First-principles data

Calculations on CuNdS₃Sr in Pnma with DD-r2SCANH (remark: 4f levels left out) yield a calculated band gap of 2.45 eV. Experiment gives CuNdS3Sr (Pnma) a band gap of 1.94 eV (powder, diffuse reflectance).

Calculations on RuS₁₆W₇ in Amm2 with HSE06+D3 yield a calculated band gap of 1.06 eV.

With HSE06, we obtain for MgO₄Zn₃ in I4̄2m a calculated band gap of 3.10 eV. Experiment gives Mg0.25Zn0.75O (alloy, wurtzite, P63mc) a band gap of 3.8 eV (film, 300 K, optical absorption).

Calculations on BiMg₂O₆V in Cmcm with DD-RSH-CAM with spin-orbit coupling yield a calculated band gap of 5.63 eV.

With HSE06, we obtain for Cu₈S₈Se₄Sn₃W in Cm a calculated band gap of 0.63 eV.

Calculations on CaTm2O4 in Cmcm with r2SCAN (remark: 4f levels left out) yield a calculated band gap of 3.84 eV.

Calculations on GePtSe in Pca2₁ with HSE06 yield a calculated band gap of 0.91 eV.

Calculations on AgCu₃Ga₄Se₈ in P1 with DD-r2SCANH with spin-orbit coupling yield a calculated band gap of 1.27 eV.